Calculated properties

At the HSE06+D3 level, Pb2TeO5 (C2/c) shows a volume per atom of 14.3 Å³/atom. In experiments on it, the volume is 14.66 Å³/atom (diffraction).